| crystal | symmetry | system | method | volume per atom [Å³/atom] | experiment |
|---|---|---|---|---|---|
| LuTlTe₂ | R3̄m | - | PBEsol | 32.0 | - |
| Mg₄PdGa | I422 | - | PBEsol | 19.0 | - |
| normal spinel MgAl₂O₄ | - | -3% equibiaxial strain in (110) | rigid-ion Morse (force field) | 9.1 | unstrained MgAl2O4 (Fd-3m): volume = 9.45 Å³/atom (diffraction) |
| ordered Mg₀.₅Cd₀.₅Se₀.₇₅S₀.₂₅ | Imm2 | - | r2SCAN | 21.2 | - |
| CaYCuAg | F4̄3m | - | PBEsol | 21.9 | - |
| TaW₃Si₈ | Pmmm | - | HSE12s | 13.5 | - |
| ZrRuIrAl | F4̄3m | - | HSE06 | 15.3 | - |
| Cu₂CaCl₄ | P4̄2m | - | GFN1-xTB (tight binding) | 24.3 | - |
| Ti₂AlN | P6₃/mmc | uniaxial [11̄00] strain of +2% | LDA | 12.7 | - |
| HfTiSi | P6̄2m | - | GAM | 16.3 | - |
| CsAgMgTe₂ | I4̄m2 | uniaxial [100] strain of +3% | r2SCAN+rVV10 | 33.5 | - |
| HfZrSnSe₆ | P312 | - | r2SCAN+D3(BJ) | 26.0 | - |
| Ta₂PtTi₃ | R3̄m | - | r2SCAN+SOC | 16.8 | - |
| Ga2AlBN4 | P3m1 | - | LDA | 9.6 | - |
| TiTa₄ | R3̄m | - | r2SCAN+SOC | 17.8 | - |
| ZrMoSi₄C₆ | Pmm2 | - | HSE12s | 11.5 | - |